{"formula": "Zr2IrNi3Si4", "sg": "P-4m2, tetragonal", "xc": "PET-OMat-S (machine-learned potential)", "remark": "without LO-TO splitting", "highest zone-center phonon [cm⁻¹]": 468}
{"formula": "RbSeO2F", "sg": "P21/m", "case": "-1.6% biaxial strain in the (001) plane", "xc": "r2SCAN", "volume [Å³ per atom]": 19.6}
{"formula": "SrCaO2", "sg": "R-3m, rhombohedral", "case": "-2% biaxial strain in the (0001) plane", "xc": "HSE06", "electron effective mass [electron masses]": 0.51}
{"formula": "V7Ir", "sg": "I4/mmm, tetragonal", "xc": "SG4", "formation energy [eV per atom]": -0.28}
{"formula": "AgTiSnS4", "sg": "Imma, orthorhombic", "xc": "PBEsol", "density of states within about 0.4 eV of the Fermi level [states/eV per atom]": 0.324}
{"formula": "C28H26N4S4", "sg": "P-1", "case": "at 4.5 GPa", "measured": "C28H26N4S4 (P-1) at ambient pressure: volume = 10.55 Å³/atom (133 K, diffraction)", "xc": "r²SCAN+D3(BJ)", "volume [Å³ per atom]": 8.3}
{"formula": "MgCuSTe", "sg": "P4/mmm, tetragonal", "xc": "HSE06", "density of states within about 0.2 eV of the Fermi level [states/eV per atom]": 0.297, "mean Fermi velocity [10⁵ m/s]": 6.072}
{"formula": "SrNbF6", "sg": "Fm-3m, cubic", "xc": "SCAN+rVV10", "volume [Å³ per atom]": 20.9}